Calculated properties

compound, space group, system, method, calculated bandgap energy [eV], measured
CsAuCl₂, R3̄m, -, HSE06, 4.33, -
ThFe₂Si₂, Fmmm, no spin, r2SCAN, 0.00, -
BaNi2GeP, Pnma, no spin, r2SCAN+rVV10, 0.00, -
chalcopyrite copper aluminum disulfide, -, -, r2SCANh, 3.01, band gap = 3.5 eV (chalcopyrite)
vacancy-ordered double perovskite cesium zirconium chloride, -, -, HSEsol, 5.00, "Cs2ZrCl6 (Fm-3m): optical gap = 4.77 eV (nanostructure, UV-visible absorption onset)"
Mg4Sb2O9, P-3c1, -, DD-r2SCANH with spin-orbit coupling, 6.45, -
BCAO, R3̄, -, r2SCAN+U, 2.95, -
Ca₂CoFeO₆, P1̄, -, HSE06, 0.85, -
wurtzite copper(I) bromide, -, -, r2SCAN+rVV10, 0.92, "CuBr (cubic, F-43m): band gap = 2.94 eV (300 K, direct)"
KCuThSe₃, Cmcm, -, HSE06, 2.49, -
RuAsTe, P2₁/c, start: r²SCAN, GW (G0W0 from r2SCAN), 1.37, -
Al2Te3, Cc, -, HSE06, 2.16, Al2Te3 (phase not stated): band gap = 2.5 eV
Cs₂Co₂O₅, Cmc2₁, -, r2SCAN+U, 1.70, -
BeBrF, P2₁2₁2₁, -, HSE06, 6.74, -
RbScO₂, R3̄m, -, HSE06, 4.92, -
GdGa₂, P4₂/mmc, -, r2SCAN, 0.00, -